Simulation summary

MgZn₂Te₃ in No. 144 was studied in HSE06, where its computed minimum direct band gap equals 2.55 eV and its computed band gap including spin-orbit coupling equals 2.25 eV.

NaPF₆ in No. 225 was studied in HSE06, where its computed minimum direct band gap equals 9.80 eV.

MnF₃ in No. 19 was studied in r²SCAN+U, where its computed minimum direct band gap equals 1.31 eV.

Within HSE06, TeO₃ in No. 227 is found to have a computed minimum direct band gap of 2.56 eV and a computed band gap including spin-orbit coupling of 2.19 eV. In experiments on TeO3 (VF3-type rhombohedral (phase I, beta-TeO3), R-3c), the band gap is 3.25 eV (powder).

TaNbO₄ in No. 4 was studied in HSE06, where its computed minimum direct band gap equals 1.49 eV.

Mn3Fe3Sc4Cr2O18 in P31m was studied in r²SCAN+U, where its computed minimum direct band gap equals 1.08 eV.

Within r²SCAN+rVV10, Hf₃P₂S₃ in No. 63 is found to have a computed minimum direct band gap of 0.93 eV.

Within HSE06, ZrReO4 in I41md is found to have a computed minimum direct band gap of 1.83 eV.

Within HSE06+D3, MoSbO5 in Pc is found to have a computed minimum direct band gap of 2.40 eV and a ρ of 5.68 g/cm^3.

Within HSE06, Ba₂NiThO₆ in No. 12 is found to have a computed minimum direct band gap of 2.97 eV.

MnInF₃ in No. 198 was studied in r²SCANh, where its computed minimum direct band gap equals 3.91 eV, its ρ equals 4.71 g/cm^3 and its energy relative to competing phases equals 99 meV/atom.

Zn₃ZrS₅ in No. 51 was studied in r²SCAN+rVV10, where its computed minimum direct band gap equals 1.26 eV.